Calculated properties

Task: estimate the GGA-PBE result for Zn4CdS4Te (space group #160).
Answer: modulus of rigidity (Hill average) 25.45 GPa, E_Hill 66.61 GPa, c11 91.91 GPa, c12 42.57 GPa, c13 35.03 GPa and c33 113.2 GPa

Task: estimate the PET-OMat-S+D3(BJ) (machine-learned potential) result for Al2GaAsSb2 (space group #156).
Answer: modulus of rigidity (Hill average) 31.28 GPa, E_Hill 79.43 GPa, c11 105.3 GPa, c12 37.40 GPa, c13 29.25 GPa and c33 115.2 GPa

Task: estimate the SevenNet-l3i5 (machine-learned potential) result for Nb2TaSi9C12 (space group #157).
Answer: modulus of rigidity (Hill average) 89.87 GPa, E_Hill 233.2 GPa, Γ-point frequency of the computational cell's topmost phonon branch 814.3 1/cm, ΔE_mix vs. P3m1 TaSi3C4 and P3m1 NbSi3C4 -0.755 meV per atom, ν (Hill average) 0.298 and polycrystalline longitudinal elastic wave velocity v_l 8.186 km s⁻¹

Q: What does PET-OMat-S (machine-learned potential) give for Na4MoWO8 (space group F-43m)?
A: The modulus of rigidity (Hill average) is 28.51 GPa, the E_Hill is 72.25 GPa, the Γ-point frequency of the computational cell's topmost phonon branch is 880.6 1/cm, the ΔE_mix vs. Fd-3m Na2WO4 and Fd-3m Na2MoO4 is 0.050 meV per atom, the ν (Hill average) is 0.267 and the polycrystalline longitudinal elastic wave velocity v_l is 4.619 km s⁻¹.

Task: estimate the PET-OMat-S+D3(BJ) (machine-learned potential) result for Zn3CdCl8 (space group R-3m).
Answer: modulus of rigidity (Hill average) 11.10 GPa, E_Hill 28.89 GPa, c11 68.77 GPa, c12 27.33 GPa, c13 9.29 GPa and c33 24.78 GPa

Q: What does r²SCAN give for NbCs2SbO6 (space group #225)?
A: The modulus of rigidity (Hill average) is 121.0 GPa, the E_Hill is 292.1 GPa, the ν (Hill average) is 0.207, the polycrystalline longitudinal elastic wave velocity v_l is 6.912 km s⁻¹, the polycrystalline shear wave velocity is 4.201 km s⁻¹ and the Debye temperature from elastic constants is 573.8 K.

Q: What does SevenNet-0+D3(BJ) (machine-learned potential) give for Ni2RbK3O4 (space group #38)?
A: The modulus of rigidity (Hill average) is 13.78 GPa, the E_Hill is 35.78 GPa, the Γ-point frequency of the computational cell's topmost phonon branch is 835.5 1/cm, the ΔE_mix vs. I4/mmm Rb2NiO2 and I4/mmm K2NiO2 is 5.146 meV per atom, the ν (Hill average) is 0.298 and the polycrystalline longitudinal elastic wave velocity v_l is 3.920 km s⁻¹.

Task: estimate the SevenNet-l3i5 (machine-learned potential) result for Zn2Ge2AsP3 (space group #5).
Answer: modulus of rigidity (Hill average) 28.29 GPa, E_Hill 74.70 GPa, Γ-point frequency of the computational cell's topmost phonon branch 328.3 1/cm, ΔE_mix vs. I-42d ZnGeP2 and I-42d ZnGeAs2 -1.258 meV per atom, ν (Hill average) 0.320 and polycrystalline longitudinal elastic wave velocity v_l 4.964 km s⁻¹

Q: What does GGA-PBE give for K3NaTe2 (space group P-4m2)?
A: The modulus of rigidity (Hill average) is 6.12 GPa, the E_Hill is 16.10 GPa, the Γ-point frequency of the computational cell's topmost phonon branch is 148.9 1/cm, the ΔE_mix vs. Fm-3m K2Te and Fm-3m Na2Te is 26.10 meV per atom, the ν (Hill average) is 0.315 and the polycrystalline longitudinal elastic wave velocity v_l is 2.979 km s⁻¹.

Q: What does SevenNet-0 (machine-learned potential) give for TaSiC2 (space group P3m1)?
A: The modulus of rigidity (Hill average) is 63.62 GPa, the E_Hill is 171.3 GPa, the c11 is 294.3 GPa, the c12 is 133.4 GPa, the c13 is 149.0 GPa and the c33 is 229.9 GPa.

Q: What does GGA-PBEsol give for HfTiSn2S8 (space group C2/m)?
A: The modulus of rigidity (Hill average) is 26.61 GPa, the E_Hill is 65.93 GPa, the Γ-point frequency of the computational cell's topmost phonon branch is 337.2 1/cm, the ΔE_mix vs. Imma TiSnS4 and Imma HfSnS4 is 1.855 meV per atom, the ν (Hill average) is 0.239 and the polycrystalline longitudinal elastic wave velocity v_l is 4.154 km s⁻¹.

Task: estimate the PET-OMat-S (machine-learned potential) result for Sn2CuAu (space group #156).
Answer: modulus of rigidity (Hill average) 23.84 GPa, E_Hill 64.38 GPa, c11 93.75 GPa, c12 60.22 GPa, c13 52.84 GPa and c33 128.0 GPa

Q: What does EAM (force field) give for W6Ta (space group #69)?
A: The modulus of rigidity (Hill average) is 140.4 GPa, the E_Hill is 362.7 GPa, the ν (Hill average) is 0.292, the polycrystalline longitudinal elastic wave velocity v_l is 5.024 km s⁻¹, the polycrystalline shear wave velocity is 2.724 km s⁻¹ and the Debye temperature from elastic constants is 358.4 K.

Q: What does PBE+D3(BJ) give for WTaS2Se2 (space group #187)?
A: The modulus of rigidity (Hill average) is 38.36 GPa, the E_Hill is 94.59 GPa, the c11 is 201.0 GPa, the c12 is 48.61 GPa, the c13 is 10.93 GPa and the c33 is 70.10 GPa.

Q: What does PET-OMAD-S (machine-learned potential) give for Al4ZnAg2Pd (space group #38)?
A: The modulus of rigidity (Hill average) is 25.46 GPa, the E_Hill is 70.33 GPa, the ν (Hill average) is 0.381, the polycrystalline longitudinal elastic wave velocity v_l is 4.485 km s⁻¹, the polycrystalline shear wave velocity is 1.965 km s⁻¹ and the Debye temperature from elastic constants is 264.4 K.

Task: estimate the PET-OMat-S (machine-learned potential) result for AlNiPdMn (space group #99).
Answer: modulus of rigidity (Hill average) 46.41 GPa, E_Hill 125.6 GPa, c11 174.6 GPa, c12 117.0 GPa, c13 136.0 GPa and c33 159.7 GPa

Task: estimate the rigid-ion Morse (force field) result for TiZrAl4O10 (space group #38).
Answer: modulus of rigidity (Hill average) 80.26 GPa, E_Hill 212.5 GPa, Γ-point frequency of the computational cell's topmost phonon branch 1066 1/cm, ν (Hill average) 0.324, polycrystalline longitudinal elastic wave velocity v_l 8.830 km s⁻¹ and polycrystalline shear wave velocity 4.507 km s⁻¹

Task: estimate the MACE-MPA-0 (machine-learned potential) result for MgCdZn3O5 (space group Cm).
Answer: modulus of rigidity (Hill average) 35.51 GPa, E_Hill 96.52 GPa, Γ-point frequency of the computational cell's topmost phonon branch 532.2 1/cm, ΔE_mix vs. Cm Mg2Zn3O5 and Cm Cd2Zn3O5 2.328 meV per atom, ν (Hill average) 0.359 and polycrystalline longitudinal elastic wave velocity v_l 5.565 km s⁻¹

Task: estimate the GGA-PBEsol result for Si3As3N (space group P63/m).
Answer: modulus of rigidity (Hill average) 32.24 GPa, E_Hill 84.12 GPa, c11 110.2 GPa, c12 48.34 GPa and c13 53.49 GPa

Task: estimate the r²SCAN result for cubic SrSnO3 (space group Pm-3m).
Answer: modulus of rigidity (Hill average) 101.8 GPa, E_Hill 253.8 GPa, c11 324.4 GPa, c12 87.60 GPa, c44 92.09 GPa and ν (Hill average) 0.246

Q: What does PET-OMAD-S (machine-learned potential) give for zinc-blende InSb (space group F-43m)?
A: The modulus of rigidity (Hill average) is 23.44 GPa, the E_Hill is 60.59 GPa, the c11 is 69.50 GPa, the c12 is 38.18 GPa, the c44 is 30.72 GPa and the ν (Hill average) is 0.292.
Experiment gives it a shear modulus of 22.1 GPa (isotropic average of measured elastic constants), a Young's modulus of 61.9 GPa (zincblende, isotropic polycrystal average), a C11 of 67.2 GPa (ZnS type, single crystal, adiabatic), a C12 of 35.31 GPa (zinc blende, 300 K), a C44 of 30.2 GPa (cubic, single crystal, 298 K) and a Poisson's ratio of 0.298 (isotropic average of measured elastic constants).

Task: estimate the GGA-PBEsol result for Na2K2PCl (space group #31).
Answer: modulus of rigidity (Hill average) 7.66 GPa, E_Hill 19.76 GPa, ν (Hill average) 0.290, polycrystalline longitudinal elastic wave velocity v_l 3.716 km s⁻¹, polycrystalline shear wave velocity 2.022 km s⁻¹ and Debye temperature from elastic constants 220.8 K

Q: What does PET-OMAD-S (machine-learned potential) give for Pt4Tl2P3I3 (space group P3m1)?
A: The modulus of rigidity (Hill average) is 20.40 GPa, the E_Hill is 52.98 GPa, the c11 is 87.11 GPa, the c12 is 37.91 GPa, the c13 is 28.45 GPa and the c33 is 49.90 GPa.

Q: What does PET-OMat-S (machine-learned potential) give for AlGa2BN2P2 (space group #6)?
A: The modulus of rigidity (Hill average) is 80.23 GPa, the E_Hill is 197.7 GPa, the Γ-point frequency of the computational cell's topmost phonon branch is 820.3 1/cm, the ΔE_mix vs. Pmn21 GaAlNP and Pmn21 GaBNP is 61.56 meV per atom, the ν (Hill average) is 0.232 and the Vickers hardness H_V from an empirical formula is 12.12 GPa.

Task: estimate the PET-OMAD-S+D3(BJ) (machine-learned potential) result for AlGa2Zn6BN8 (space group #1).
Answer: modulus of rigidity (Hill average) 30.14 GPa, E_Hill 82.46 GPa, Γ-point frequency of the computational cell's topmost phonon branch 850.6 1/cm, ΔE_mix vs. Cc Zn3GaAlN4 and Cc Zn3GaBN4 -2.324 meV per atom, ν (Hill average) 0.368 and polycrystalline longitudinal elastic wave velocity v_l 5.443 km s⁻¹

Task: estimate the PET-OMAD-S (machine-learned potential) result for Sc4AlY2N7 (space group #12).
Answer: modulus of rigidity (Hill average) 133.0 GPa, E_Hill 323.5 GPa, Γ-point frequency of the computational cell's topmost phonon branch 683.9 1/cm and ΔE_mix vs. C2/m Y3Sc4N7 and C2/m Al3Sc4N7 58.69 meV per atom

Task: estimate the GFN1-xTB (tight binding) result for PbSn2Si2Ge5 (space group #5).
Answer: modulus of rigidity (Hill average) 27.14 GPa, E_Hill 71.81 GPa and Γ-point frequency of the computational cell's topmost phonon branch 334.0 1/cm

Q: What does MS2 give for ordered Sc0.75In0.25N (space group #221)?
A: The modulus of rigidity (Hill average) is 146.7 GPa, the E_Hill is 356.2 GPa, the ΔE_mix vs. Fm-3m InN and Fm-3m ScN is 41.58 meV per atom, the ν (Hill average) is 0.214, the polycrystalline longitudinal elastic wave velocity v_l is 8.643 km s⁻¹ and the polycrystalline shear wave velocity is 5.214 km s⁻¹.

Q: What does PET-OMAD-S (machine-learned potential) give for Cu2ScInW4O16 (space group C2)?
A: The modulus of rigidity (Hill average) is 49.62 GPa, the E_Hill is 132.5 GPa, the Γ-point frequency of the computational cell's topmost phonon branch is 840.4 1/cm, the ΔE_mix vs. C2/c CuInW2O8 and C2/c CuScW2O8 is 0.723 meV per atom, the ν (Hill average) is 0.335 and the polycrystalline longitudinal elastic wave velocity v_l is 5.073 km s⁻¹.

Task: estimate the PET-OMAD-S (machine-learned potential) result for IrMo2RuSi8 (space group #65).
Answer: modulus of rigidity (Hill average) 53.89 GPa, E_Hill 145.7 GPa and Γ-point frequency of the computational cell's topmost phonon branch 413.4 1/cm

Q: What does MACE-MPA-0 (machine-learned potential) give for Pt3PdSb8 (space group R-3)?
A: The modulus of rigidity (Hill average) is 42.46 GPa, the E_Hill is 109.8 GPa, the c11 is 144.2 GPa, the c12 is 58.17 GPa, the c13 is 64.70 GPa and the c33 is 133.9 GPa.

Q: What does PET-OMat-S (machine-learned potential) give for Mo2WNbTa2 (space group #35)?
A: The modulus of rigidity (Hill average) is 62.98 GPa, the E_Hill is 172.7 GPa, the ν (Hill average) is 0.371, the polycrystalline longitudinal elastic wave velocity v_l is 4.760 km s⁻¹, the polycrystalline shear wave velocity is 2.156 km s⁻¹ and the Debye temperature from elastic constants is 281.7 K.